SnZrO3 (Pm-3m)
functional: HSE06@PBE
theoretical energy band gap: 2.71 eV

PbSbAsO6 (P-31c), (0001) plane strained biaxially by -1.2%
functional: HSE06@PBE
theoretical energy band gap: 3.45 eV

SnGe2N4 (P2_1/m), (100) plane strained biaxially by -1%
functional: DFT-PBEsol
theoretical energy band gap: 1.20 eV

ordered Mo0.5W0.5S2, isolated sheet
functional: HSE06@PBE
theoretical energy band gap: 2.43 eV

TiNbS3Se (P3m1)
functional: DFT (r2SCAN)
theoretical energy band gap: 0.00 eV

Cr3Si-type Nb3Si, external pressure of 2 GPa
functional: DFT (r2SCAN)
theoretical energy band gap: 0.00 eV
measured: Nb3Si (Pm-3n) at ambient pressure: band gap = 0 eV (a metal, no gap)

ordered MoS1.5Se0.5, isolated sheet
functional: PBE0@PBE
theoretical energy band gap: 2.91 eV

ilmenite-type magnesium metagermanate, external pressure of 2.5 GPa
functional: HSE06@PBE
theoretical energy band gap: 5.99 eV
measured: MgGeO3 (Pbca) at ambient pressure: optical gap = 5.68 eV (polycrystal, 295 K, diffuse reflectance)

ordered Si0.5Ge0.5 (Cm), (001) plane strained biaxially by +2%
functional: hybrid DFT (HSE06)
theoretical energy band gap: 0.85 eV
measured: Si0.5Ge0.5 (alloy, amorphous): optical gap = 1.43 eV (film, hydrogenated a-Si,Ge:H, about 50 at.% Ge, magnetron sputtered, Tauc plot)

ordered Sc0.5Al0.5N (R-3m)
functional: HSEsol
theoretical energy band gap: 1.88 eV

ordered AlP0.25As0.375Sb0.375 (P3m1), -1.2% [0001] uniaxial strain
functional: HSE06@PBE
theoretical energy band gap: 0.79 eV

PdNi3Si4 (Pm), lattice fixed to that of PdNi3Ge4
functional: DFT-PBE
theoretical energy band gap: 0.00 eV

ordered Hf0.75Zr0.25O2 (P4/mmm)
functional: GW (G₀W₀@PBE)
theoretical energy band gap: 4.96 eV

LaYO3 (P3m1), at 5 GPa
functional: revPBE
theoretical energy band gap: 4.19 eV

TiMoSi4 (F222), +3% [001] uniaxial strain
functional: DFT-PBE
theoretical energy band gap: 0.00 eV

Mg2CdGe3O6 (Cm)
functional: PBE0@PBE
theoretical energy band gap: 3.00 eV